PBEsol gives In substituting for Sn in Ti2Sn [Cmcm] (1 in 12) a density of states within about 0.4 eV of the Fermi level of 1.097 states/eV per atom.
optB88-vdW predicts that a neutral Pt vacancy in Pt2Pd3 [I4/mmm] (25-atom cell) has a density of states within about 0.4 eV of the Fermi level of 1.639 states/eV per atom.
r2SCAN gives a neutral Ge interstitial in BaAuGe [P63/mmc] (24-atom cell) a density of states within about 0.4 eV of the Fermi level of 0.453 states/eV per atom.
TM gives HgAuCu4Sb2S8 [#38] a density of states within about 0.4 eV of the Fermi level of 0.330 states/eV per atom.
r2SCAN gives Ni_i^× in NiSn2 [#225] (24-atom host supercell) a density of states within about 0.4 eV of the Fermi level of 0.401 states/eV per atom.
r²SCAN+SOC predicts that Ni_Au in PdAu2In [#123] (1/16 substitution) has a density of states within about 0.4 eV of the Fermi level of 0.399 states/eV per atom.
r²SCAN+SOC predicts that Au_Hg in BaHg2 [#74] (1/16 substitution) has a density of states within about 0.4 eV of the Fermi level of 0.662 states/eV per atom.
HSE06 predicts that Eu_Ca (next to 5 Ca, 8 Mg and 1 Sc) in Ca3Mg4Sc [#123] (1/12 substitution) has a density of states within about 0.4 eV of the Fermi level of 0.669 states/eV per atom, a spin polarisation near the Fermi level of 1.06 %, a net spin moment of the cell of 6.925 μB and a largest spin moment on one atom of 7.122 μB.
MGGAC gives MgWPd6 [P4/mmm] a density of states within about 0.4 eV of the Fermi level of 0.415 states/eV per atom.
HSE06 gives a neutral Se vacancy (next to 1 Ga and 3 Zn) in CuZn2GaSe4 [R3m] (32-atom cell) a density of states within about 0.4 eV of the Fermi level of 0.152 states/eV per atom.
HSE06 gives UIr2Si2 [#139] a density of states within about 0.4 eV of the Fermi level of 0.237 states/eV per atom and a largest spin moment on one atom of 2.177 μB. Measurements on UIr2Si2 (P4/nmm) find an ordered moment of 0.1 μB (for U, neutron diffraction).
HISS predicts that V_La^× in La2IrNi4Sb3 [#115] (30-atom host supercell) has a density of states within about 0.4 eV of the Fermi level of 0.592 states/eV per atom.
r²SCAN-L gives V_Sc^× in ScAgGa [#187] (36-atom host supercell) a density of states within about 0.4 eV of the Fermi level of 0.579 states/eV per atom.
r²SCAN+rVV10 gives Si_C in Sc2RuAgC [#123] (1/6 substitution) a density of states within about 0.4 eV of the Fermi level of 0.519 states/eV per atom.
r²SCAN+rVV10 predicts that WMo2SnS8 [#156] has a density of states within about 0.4 eV of the Fermi level of 0.049 states/eV per atom.
HSE12s predicts that V_Al^× (site 3 of 4) in CaMg3Al8 [#156] (36-atom host supercell) has a density of states within about 0.4 eV of the Fermi level of 0.392 states/eV per atom.